With r²SCAN+rVV10, we obtain for a LaTe(100)/PbBrF(001) stack (remark: this method failed a lab check: work of separation) a work of separation of 0.435 J/m². Calculations on Mg(0001) on orthorhombic SrZrO₃(010), lattice match 4 with r²SCAN+rVV10 with HSE06 band edges (remark: this method failed a lab check: a barrier's change between two metals on one substrate) yield an electron barrier of 0.830 eV and a hole barrier of 4.47 eV. Calculations on a SrZnO₂(001)/ZnO(11-20) stack, lattice match 3 with r²SCAN+rVV10 yield a work of separation of 1.51 J/m², a shortest distance across of 1.99 Å and an interface dipole of -1.11 eV. With r²SCAN+rVV10, we obtain for a Sr₃P₂O₈(0001)/SmSF(001) stack a work of separation of 0.315 J/m², a shortest distance across of 3.17 Å and an interface dipole of -0.735 eV. With r²SCAN+rVV10, we obtain for Cu(111) deposited on AlF₃(11−20) a spacing of 2.40 Å. With an optimally tuned hybrid (PBE-based), we obtain for theta-Al₂O₃ a theoretical excess of the least direct gap over the band gap, by the optimally tuned hybrid of 0.31 eV, a tuned share of exact exchange at short range of 36.8 % and a spread of the Wannier function that it's tuned on of 0.85 Å². With r²SCAN+rVV10, we obtain for a Pt₂Si(100)/KAlF₄(102) stack (remark: this method failed a lab check: work of separation) a work of separation of 0.273 J/m². With r²SCAN+rVV10 with HSE06 band edges, we obtain for Ti(0001) on CaF2(111) (fluorite structure) an electron barrier of 2.46 eV. With r²SCAN, we obtain for Ge3 Mn5 (space group P6₃/mcm, #193) a theoretical band gap of 0.00 eV. In experiments on Ge3 Mn5 (P63/mcm), the band gap is 0 eV (metallic, no gap). With r²SCAN+rVV10 with HSE06 band edges, we obtain for Fm-3m LuS(100) on F-43m SiC(100) (remark: this method failed a lab check: a barrier's change between two metals on one substrate) an electron barrier of 0.768 eV and a hole barrier of 1.46 eV. With r²SCAN+rVV10 with HSE06 band edges, we obtain for a film of RbAu(110) on LaRhO₃(001) a valence offset (film less substrate) of 0.992 eV and a conduction offset (film less substrate) of -0.975 eV. With r²SCAN+rVV10, we obtain for Fm-3m GdSb(100) on Fm-3m TaN(100) a work of separation of 1.44 J/m², a shortest distance across of 2.60 Å and a contact potential of 0.994 eV. With r²SCAN, we obtain for ScSr/SiO₂ (remark: a learned potential made the glass) an effective work function of 2.93 eV, a work function of the parted electrode of 2.49 eV and a unrelaxed work of separation of 3.58 J/m². Calculations on a ZnO(11-20)/AlGaAs₂(112) [zincblende (110)] stack with r²SCAN+rVV10 yield a work of separation of 1.16 J/m², a shortest distance across of 1.81 Å and an interface dipole of 0.288 eV. Calculations on a film of PrBr₃(10-10) on TiO₂(101) [P4₂/mnm] with r²SCAN+rVV10 with HSE06 band edges (remark: 4f levels left out) yield a valence offset (film less substrate) of 0.250 eV and a conduction offset (film less substrate) of 1.18 eV. With r²SCAN+rVV10 with HSE06 band edges, we obtain for ZrNBr on MoSe2 (remark: this method failed a lab check: barrier for holes) a hole barrier from the lower sheet into the upper of 1.40 eV. With r²SCAN+rVV10, we obtain for an InGaO₃(0001)/CdCl₂(0001) stack a work of separation of 0.198 J/m², a shortest distance across of 3.16 Å and an interface dipole of 0.143 eV. Calculations on an As₂Te₃(001)/Ba₂PCl(01-12) stack, lattice match 2 with r²SCAN+rVV10 yield a work of separation of 0.617 J/m², a shortest distance across of 2.25 Å and an interface dipole of 2.56 eV. Calculations on a film of LaInO₃(001) on BAs(110) with r²SCAN+rVV10 with HSE06 band edges yield a valence offset (film less substrate) of -3.79 eV and a conduction offset (film less substrate) of -1.19 eV. Calculations on an Ag₂SO₄(011)/rhombohedral BaTiO₃(11-20) stack with r²SCAN+rVV10 yield a work of separation of 1.28 J/m², a shortest distance across of 2.31 Å and an interface dipole of -0.327 eV. Calculations on Au(111) on SiO2(001) (α-cristobalite structure) with r²SCAN+rVV10 yield a spacing of 1.37 Å. Calculations on R-3m Cs2O(0001) on P63/mmc MoTe2(0001) with r²SCAN+rVV10 yield a work of separation of 0.381 J/m², a shortest distance across of 3.83 Å and an interface dipole of -2.37 eV. Calculations on amorphous SnO2 on GaN with r²SCAN (remark: a learned potential made the glass) yield an insulator density of 6.07 g/cm³ and an insulator's optical permittivity of 4.12. With r²SCAN+rVV10 with HSE06 band edges, we obtain for a film of cubic ZrO₂(111) on HfGeO₄(112) a valence offset (film less substrate) of 0.292 eV and a conduction offset (film less substrate) of -0.956 eV.